Simulation summary

We ran PBEsol on YSc4N5 (I4/m) and found that its V/N is 11.8 Å^3/atom.
We ran PBEsol on MoV2NbO6 (No. 146) (remark: doubtful) and found that its V/N is 10.2 Å^3/atom.
We ran PBE on Al3P2As (No. 156) (+1% [0001] uniaxial strain) and found that its V/N is 21.9 Å^3/atom.
When AlZnMn6C2 (No. 123) is calculated with MACE-MPA-0 (machine-learned potential), the V/N is 11.4 Å^3/atom.
When ZrC (Fm-3m) is measured, the volume is 12.98 Å³/atom (298 K, diffraction). When B1 ZrC is calculated with PBE, the V/N is 13.1 Å^3/atom.
We ran PBE on VGeSi (F222) and found that its V/N is 13.9 Å^3/atom.
When ordered Mg0.5Hg0.5S (No. 115) (biaxially strained by -1.2% in the (001) plane) is calculated with PBE, the V/N is 24.7 Å^3/atom.
We ran SevenNet-0 (machine-learned potential) on RuIrNiSi6 (I4mm) and found that its V/N is 14.5 Å^3/atom.
When cubic perovskite MgCsF3 (+1.5% [111] uniaxial strain) is calculated with PBE+D3(BJ), the V/N is 15.1 Å^3/atom.
We ran revPBE on VTl3Se4 (No. 217) and found that its V/N is 32.4 Å^3/atom.
Experiment gives unstrained Rh3La4 (I-43d) a volume of 25.70 Å³/atom (diffraction). We ran PBE on Rh3La4 (No. 220) (biaxially strained by +1% in the (110) plane) and found that its V/N is 26.5 Å^3/atom.
When Ni4GeSi3 (R3) is calculated with revTPSS, the V/N is 11.5 Å^3/atom.